crystal & symmetry & case & functional & remark & result & experiment \\
\hline
tetragonal lithium zinc gallium oxide (LiZn2GaO4) & I-42m & - & r2SCAN & - & mean lattice thermal conductivity at 300 K 23.92 W/(m K); lattice thermal conductivity across the c axis at 300 K 21.72 W/(m K); lattice thermal conductivity along the c axis at 300 K 28.33 W/(m K); mean lattice thermal conductivity at 300 K with a single isotope of each element 25.40 W/(m K) & - \\
orthorhombic silver indium gallium oxide (Ag2InGaO4) & Pmma & - & PBEsol & doubtful & mean lattice thermal conductivity at 300 K 10.88 W/(m K); mean lattice thermal conductivity at 300 K with a single isotope of each element 10.94 W/(m K) & - \\
zircon-type BiVO4 & - & - & r2SCAN & - & mean lattice thermal conductivity at 300 K 2.236 W/(m K); lattice thermal conductivity across the c axis at 300 K 1.886 W/(m K); lattice thermal conductivity along the c axis at 300 K 2.937 W/(m K); mean lattice thermal conductivity at 300 K with a single isotope of each element 2.237 W/(m K) & BiVO4 (C2/c): thermal conductivity = 1.74 W/(m K) (polycrystal, 96% dense, 295 K, laser flash diffusivity with DSC heat capacity) \\
tetragonal In2SbBi & P-4m2 & - & PBEsol & doubtful: two programs disagree under PBEsol & mean lattice thermal conductivity at 300 K 4.510 W/(m K); lattice thermal conductivity along the c axis at 300 K 4.355 W/(m K); mean lattice thermal conductivity at 300 K with a single isotope of each element 4.516 W/(m K) & - \\
tetragonal Na2Mg2AsBi & P4mm & - & PBEsol & - & mean lattice thermal conductivity at 300 K 1.244 W/(m K); lattice thermal conductivity across the c axis at 300 K 1.435 W/(m K); lattice thermal conductivity along the c axis at 300 K 0.860 W/(m K); mean lattice thermal conductivity at 300 K with a single isotope of each element 1.260 W/(m K) & - \\
MgHg4Se3Te2 & R3m & - & r2SCAN & doubtful: two programs disagree under PBEsol; metallic, and in good metals electrons carry most of the heat; the lattice part leaves out scattering by electrons, so may be too high & mean lattice thermal conductivity at 300 K 0.710 W/(m K); lattice thermal conductivity across the c axis at 300 K 0.854 W/(m K); mean lattice thermal conductivity at 300 K with a single isotope of each element 0.714 W/(m K) & - \\
cubic Li-Ti-Pd-Tl compound LiTiPdTl & F-43m & - & r2SCAN & - & mean lattice thermal conductivity at 300 K 5.176 W/(m K); mean lattice thermal conductivity at 300 K with a single isotope of each element 5.269 W/(m K) & - \\
hexagonal B4AsP3 & P6_3mc & - & PET-MAD-S 1.6 (machine-learned potential) & - & mean lattice thermal conductivity at 300 K 260.8 W/(m K); lattice thermal conductivity across the c axis at 300 K 268.1 W/(m K); lattice thermal conductivity along the c axis at 300 K 246.2 W/(m K); mean lattice thermal conductivity at 300 K with a single isotope of each element 271.8 W/(m K) & - \\
rhombohedral Al3B4N7 & R3m & at 2.5 GPa & PET-OMat-S (machine-learned potential) & - & mean lattice thermal conductivity at 300 K 48.52 W/(m K); lattice thermal conductivity across the c axis at 300 K 48.75 W/(m K); lattice thermal conductivity along the c axis at 300 K 48.06 W/(m K); mean lattice thermal conductivity at 300 K with a single isotope of each element 49.61 W/(m K) & - \\
Al3PAsSb & P3m1 & +2.4% biaxial strain in the (11-20) plane & PET-OMat-S (machine-learned potential) & - & mean lattice thermal conductivity at 300 K 23.70 W/(m K); lattice thermal conductivity across the c axis at 300 K 27.61 W/(m K); lattice thermal conductivity along the c axis at 300 K 15.87 W/(m K); mean lattice thermal conductivity at 300 K with a single isotope of each element 24.03 W/(m K) & - \\
rhombohedral magnesium aluminum selenide (MgAl2Se4) & R-3m & - & PET-OMat-S+D3(BJ) (machine-learned potential) & - & mean lattice thermal conductivity at 300 K 9.881 W/(m K); lattice thermal conductivity across the c axis at 300 K 14.14 W/(m K); lattice thermal conductivity along the c axis at 300 K 1.356 W/(m K); mean lattice thermal conductivity at 300 K with a single isotope of each element 10.44 W/(m K) & - \\
rhombohedral TiSi3C4 & R3m & at 16 GPa & PET-MAD-S 1.6 (machine-learned potential) & - & mean lattice thermal conductivity at 300 K 210.4 W/(m K); lattice thermal conductivity across the c axis at 300 K 271.3 W/(m K); mean lattice thermal conductivity at 300 K with a single isotope of each element 251.4 W/(m K) & - \\
tetragonal niobium vanadium iron antimonide (NbVFe2Sb2) & P-4m2 & - & PET-OMat-S (machine-learned potential) & - & mean lattice thermal conductivity at 300 K 17.37 W/(m K); lattice thermal conductivity across the c axis at 300 K 17.66 W/(m K); lattice thermal conductivity along the c axis at 300 K 16.81 W/(m K); mean lattice thermal conductivity at 300 K with a single isotope of each element 17.50 W/(m K) & - \\
beta-cristobalite-type GeO2 & I-42d & +3% biaxial strain in the (001) plane & PET-OMat-S (machine-learned potential) & - & mean lattice thermal conductivity at 300 K 15.04 W/(m K); lattice thermal conductivity across the c axis at 300 K 17.27 W/(m K); lattice thermal conductivity along the c axis at 300 K 10.58 W/(m K); mean lattice thermal conductivity at 300 K with a single isotope of each element 15.35 W/(m K) & GeO2 (P42/mnm): thermal conductivity = 52.9 W/(m K) (film, 1100 nm, along c, 300 K, time-domain thermoreflectance) \\
tetragonal magnesium zinc oxide (MgZnO2) & P4/nmm & +3% uniaxial strain along [100] & r2SCAN & - & mean lattice thermal conductivity at 300 K 12.00 W/(m K); lattice thermal conductivity across the c axis at 300 K 12.94 W/(m K); lattice thermal conductivity along the c axis at 300 K 10.12 W/(m K); mean lattice thermal conductivity at 300 K with a single isotope of each element 12.16 W/(m K) & - \\
rhombohedral magnesium cadmium zinc oxide (Mg2CdZn2O5) & R-3m & +1.5% uniaxial strain along [1-100] & PBEsol & doubtful: the result may have an error that comes from the set-up or the analysis & mean lattice thermal conductivity at 300 K 5.311 W/(m K); lattice thermal conductivity across the c axis at 300 K 5.979 W/(m K); lattice thermal conductivity along the c axis at 300 K 3.976 W/(m K); mean lattice thermal conductivity at 300 K with a single isotope of each element 5.384 W/(m K) & - \\
zincblende CdSe & - & - & r2SCAN & - & mean lattice thermal conductivity at 300 K 9.081 W/(m K); mean lattice thermal conductivity at 300 K with a single isotope of each element 9.411 W/(m K) & CdSe (wurtzite, P63mc): thermal conductivity = 6.2 W/(m K) (single crystal) \\
hexagonal silver aluminum oxide (AgAlO2) & P6_3/mmc & - & PET-OMat-S (machine-learned potential) & - & mean lattice thermal conductivity at 300 K 35.30 W/(m K); lattice thermal conductivity across the c axis at 300 K 37.21 W/(m K); lattice thermal conductivity along the c axis at 300 K 31.49 W/(m K); mean lattice thermal conductivity at 300 K with a single isotope of each element 35.78 W/(m K) & - \\
trigonal GaBNP & P3m1 & - & PET-OMat-S (machine-learned potential) & - & mean lattice thermal conductivity at 300 K 104.1 W/(m K); lattice thermal conductivity across the c axis at 300 K 119.5 W/(m K); lattice thermal conductivity along the c axis at 300 K 73.31 W/(m K); mean lattice thermal conductivity at 300 K with a single isotope of each element 110.7 W/(m K) & - \\
cubic C & Fd-3m & -1.5% uniaxial strain along [110] & PET-OMat-S (machine-learned potential) & - & mean lattice thermal conductivity at 300 K 2326 W/(m K); mean lattice thermal conductivity at 300 K with a single isotope of each element 3278 W/(m K) & unstrained C (diamond, Fd-3m): thermal conductivity = 2000 W/(m K) \\
rhombohedral magnesium sulfide (MgS) & R3m & - & PET-OMat-S+D3(BJ) (machine-learned potential) & - & mean lattice thermal conductivity at 300 K 20.62 W/(m K); lattice thermal conductivity across the c axis at 300 K 21.45 W/(m K); lattice thermal conductivity along the c axis at 300 K 18.95 W/(m K); mean lattice thermal conductivity at 300 K with a single isotope of each element 21.46 W/(m K) & - \\
cubic zinc cadmium oxide (Zn3CdO4) & P-43m & - & PBEsol & - & mean lattice thermal conductivity at 300 K 18.26 W/(m K); mean lattice thermal conductivity at 300 K with a single isotope of each element 19.59 W/(m K) & - \\
BeO & F-43m & at 2 GPa & r2SCAN & - & mean lattice thermal conductivity at 300 K 439.3 W/(m K); mean lattice thermal conductivity at 300 K with a single isotope of each element 451.8 W/(m K) & BeO (wurtzite, P63mc) at ambient pressure: thermal conductivity = 250 W/(m K) (ceramic) \\
Ga2S3 & I41md & - & PBEsol & doubtful: two programs disagree under PBEsol & mean lattice thermal conductivity at 300 K 3.885 W/(m K); lattice thermal conductivity across the c axis at 300 K 4.076 W/(m K); lattice thermal conductivity along the c axis at 300 K 3.503 W/(m K); mean lattice thermal conductivity at 300 K with a single isotope of each element 3.911 W/(m K) & - \\